Computed values

GaCl2 (Pnna, no. 52), (001) slab, 14.2 Å film; WC; CBM depth below vacuum: 3.2 eV
Hf2ZrS6 (C2/m), sheet, 2 layers; PBE+rVV10L; CBM depth below vacuum: 5.3 eV
SiC (Pmma, no. 51), (100) slab, 9.0 Å film; r2SCAN+rVV10; CBM depth below vacuum: 4.2 eV [experimental value: SiC (4H, P63mc): electron affinity 3.2 eV]
Sn2GeSe6 (R-3, no. 148), nanosheet, 3 layers; DFT-LDA; CBM depth below vacuum: 5.7 eV
ZnSe, (110) slab, 16.2 Å film; LDA+U; CBM depth below vacuum: 4.5 eV [experimental value: electron affinity 4.12 eV ((110) face, photoemission ionisation energy minus band gap)]
AlBN2 (Pmc21, no. 26), (010) slab, 15.0 Å film; GGA-PBEsol; CBM depth below vacuum: 3.2 eV
rock-salt BaSe (Fm-3m), (001) surface, 10.0 Å film; r2SCAN+D3(BJ); CBM depth below vacuum: 2.1 eV [experimental value: BaSe (cubic, Fm-3m): electron affinity 0.95 eV (298 K)]
rutile SnO2 (P42/mnm, no. 136), (100) slab, 11.9 Å film; GGA-PBEsol; CBM depth below vacuum: 6.5 eV [experimental value: SnO2 (P42/mnm): electron affinity 4.8 eV]
InBi (F-43m), (110) surface, 11.9 Å film; GGA-PBE; CBM depth below vacuum: 4.0 eV
ordered Sn0.75Si0.25S2, neutral S vacancy (V_S) (site 2 of 3) in a sheet, 24-atom cell; DFT-LDA (remark: doubtful); CBM depth below vacuum: 5.5 eV
Cd2ZnTe3 (P3m1, no. 156), (11-20) slab, 9.2 Å film; GGA-PBE; CBM depth below vacuum: 3.8 eV
ordered Hf0.5Zr0.5O2 (P21/m, no. 11), (010) slab, 3.6 Å film; GGA-PBE; CBM depth below vacuum: 2.5 eV
ordered MgSe0.75Te0.25 (Cm, no. 8), (010) slab, 6.4 Å film; GGA-PBEsol; CBM depth below vacuum: 3.4 eV
antifluorite Li2Se, (111) slab, 10.3 Å film; DFT-LDA; CBM depth below vacuum: 1.6 eV
Sb2Te3 (R-3m, no. 166), nanosheet, 3 layers; DFT-LDA; CBM depth below vacuum: 4.4 eV
LaAlO3 (I4/mcm, no. 140), (100) slab, 10.8 Å film; PW91; CBM depth below vacuum: 2.4 eV
ordered GeTe0.625Se0.375, nanosheet; revPBE; CBM depth below vacuum: 3.2 eV
AlGaAs2 (Cm), (010) surface, 6.0 Å film; HSE06@PBE; CBM depth below vacuum: 4.2 eV
zinc-blende MgSe (F-43m, no. 216), (110) slab, 8.4 Å film; rSCAN; CBM depth below vacuum: 3.2 eV
Ge, (111) slab, 10.0 Å film, hydrogen-capped; r2SCAN meta-GGA; CBM depth below vacuum: 4.1 eV
ordered In0.5Ga0.5Se (R3m, no. 160), nanosheet, 4 layers; DFT-LDA (remark: doubtful); CBM depth below vacuum: 5.2 eV
sellaite (MgF2), (001) slab, 4.5 Å film; PW91; CBM depth below vacuum: 1.9 eV
beta-Si3N4 (P63/m), (0001) surface, 5.8 Å film; r2SCAN+D3(BJ); CBM depth below vacuum: 3.6 eV [experimental value: Si3N4 (amorphous): electron affinity 2.1 eV]
Al4C2Si, (11-20) film, about 7 Å thick (on the ordered crystal's own axes), with Ge for the outermost Si; PBE+D3(BJ); CBM depth below vacuum: 3.9 eV
zinc-blende GaN (F-43m), (110) surface, 8.0 Å film; LAK; CBM depth below vacuum: 4.1 eV [experimental value: GaN (P63mc): electron affinity 4.1 eV (n-type)]
PdSeS (P21/c), (010) surface, 8.5 Å film; GGA-PBE; CBM depth below vacuum: 4.7 eV
ordered In0.5Al0.5P0.5As0.5 (P3m1, no. 156), (11-20) slab, 10.3 Å film; RPBE; CBM depth below vacuum: 3.8 eV
WSeTe (P-3m1), sheet, 1 layer; GGA-PBE (remark: doubtful); CBM depth below vacuum: 3.1 eV
zinc-blende BP (F-43m), (110) surface, 20.9 Å film; GGA-PBEsol; CBM depth below vacuum: 5.2 eV
LiZnN, slab cut parallel to the (110) plane, about 10 Å thick, with In for the outermost Li; GGA-PBE; CBM depth below vacuum: 3.2 eV
AgLiS (Cmcm, no. 63), (100) slab, 9.0 Å film; DFT-LDA; CBM depth below vacuum: 3.4 eV
ordered GaTe0.5Se0.5 (P-3m1, no. 164), nanosheet, 3 layers; DFT-LDA (remark: doubtful); CBM depth below vacuum: 4.5 eV